How well do first-principles methods describe C2H3F2NO (P21/c)?

Volume
- calculated, r2SCAN+rVV10: 8.89 Å³/atom
- measured: 10.11 Å³/atom (diffraction)